Computed values

## aluminum nitride (Fm-3m)
r2SCAN+D3(BJ) results
calculated smallest direct gap: 6.646 eV
experiment: AlN (F-43m): smallest direct gap = 5.93 eV (film, spectroscopic ellipsometry)

## SrAgCuGe2 (I-4m2)
rMS-RPBEl results
volume: 20.3 Å³/atom

## Ta3Mo3Al2C4 (P-3m1)
LDA+SOC results
density of states within about 0.4 eV of the Fermi level: 0.481 states/eV per atom

## K2MgSnTe4 (I-42m)
HSE06 results
calculated band gap: 1.74 eV

## SnGe (P3m1)
BLYP results
volume: 33.0 Å³/atom

## Ba2Cd2Au4ZnCu (C222)
r2SCAN+SOC results
energy of formation: -0.47 eV/atom

## Cs2H2S (I4/mmm)
PBEsol results
calculated band gap: 2.42 eV

## AgCuSb (F-43m)
PBEsol results
remark: without LO-TO splitting
top optical phonon: 183 cm-1

## Y2Se2Te (Immm)
r²SCAN results
remark: without LO-TO splitting
top optical phonon: 197 cm-1

## tetraarsenic triselenide (R-3m), at 4.5 GPa
r2SCAN+D3(BJ) results
volume: 20.7 Å³/atom

## RbYRuH6 (F-43m)
PBE0 results
remark: without LO-TO splitting
top optical phonon: 1789 cm-1

## fluorite-type nickel disilicide
HSE06 results
volume: 13.0 Å³/atom
experiment: volume = 13.17 Å³/atom (diffraction)